ZnPuF5 [C2/c] | r2SCAN meta-GGA | net magnetic moment 0.00 μB per atom
CaNiF5 [P21/c] | r2SCAN+U | net magnetic moment 0.00 μB per atom
CoPd7 [Fm-3m] | r2SCAN meta-GGA | net magnetic moment 0.57 μB per atom
Y3FeAl3Si2 [P-62m] | r2SCAN meta-GGA | net magnetic moment 0.00 μB per atom
UFe2B6 [Immm] | r2SCAN meta-GGA | net magnetic moment 0.00 μB per atom
Prussian blue analogue CsMnCr(CN)6 | r2SCAN meta-GGA | net magnetic moment 0.13 μB per atom
YPuAs2 [R-3m] | r2SCAN meta-GGA | net magnetic moment 0.00 μB per atom
C10H10Cu2O12 [P21/c] | r2SCAN+rVV10 | net magnetic moment 0.00 μB per atom
Na2SrPaS4 [I-4m2] | r2SCAN+rVV10 | net magnetic moment 0.00 μB per atom
LaY2In2 [P4/mbm] | r2SCAN meta-GGA | net magnetic moment 0.00 μB per atom
RbPbVCl6 [P312] | r2SCAN+U+rVV10 | net magnetic moment 0.22 μB per atom
ZrFe2Si2 [I4/mmm] | r2SCAN meta-GGA | net magnetic moment 0.00 μB per atom
Na6VBr8 [Fm-3m] | r2SCAN+U+rVV10 | net magnetic moment 0.20 μB per atom
Sc6NiIr5 [Cmmm] | r2SCAN meta-GGA | net magnetic moment 0.00 μB per atom
Sr2GaZrS5 [Cmc21] | r2SCAN meta-GGA | net magnetic moment 0.00 μB per atom
Y2Sc2BiP [I4mm] | r2SCAN meta-GGA | net magnetic moment 0.00 μB per atom
Tl2PuGeSe4 [P2/m] | r2SCAN+rVV10 | net magnetic moment 0.00 μB per atom
PdPtAu [P3m1] | r2SCAN meta-GGA | net magnetic moment 0.13 μB per atom
Ni2Pt8Au [C2/m] | r2SCAN meta-GGA | net magnetic moment 0.37 μB per atom
KCdBe2F8 [C2/m] | r2SCAN meta-GGA | net magnetic moment 0.08 μB per atom
dolerophanite (copper oxysulfate) | r2SCAN meta-GGA | net magnetic moment 0.00 μB per atom [observed: CuS0.5O2.5 (alloy, C2/m): saturation moment per atom = 0.0575 μB (along b, 1.5 K, neutron diffraction)]
Fe11InO16 [Cmcm] | r2SCAN+U | net magnetic moment 0.75 μB per atom
CsCeIn2Cl6 [R3] | r2SCAN+U | net magnetic moment 0.10 μB per atom
V6O11F [Pm] | r2SCAN+U | net magnetic moment 0.39 μB per atom
C18H24CuN12O10V2 [P-1] | r2SCAN+rVV10 | net magnetic moment 0.01 μB per atom
Heusler Ru2CrSn | r2SCAN meta-GGA | net magnetic moment 0.00 μB per atom
(CH3NH3)2AgRuCl6 [P-1] | r2SCAN+rVV10 | net magnetic moment 0.00 μB per atom
CsLiNpBr6 [P-31c] | r2SCAN+rVV10 | net magnetic moment 0.00 μB per atom
Rb2NiNp3O12 [C2/m] | r2SCAN+U | net magnetic moment 0.17 μB per atom
Eu5Sn3S12 [Pmc21] | r2SCAN meta-GGA | net magnetic moment 1.65 μB per atom
Fe3InSn2 [P6/mmm] | r2SCAN meta-GGA | net magnetic moment 0.00 μB per atom
Ti2VTe6 [C2/m] | r2SCAN+rVV10 | net magnetic moment 0.00 μB per atom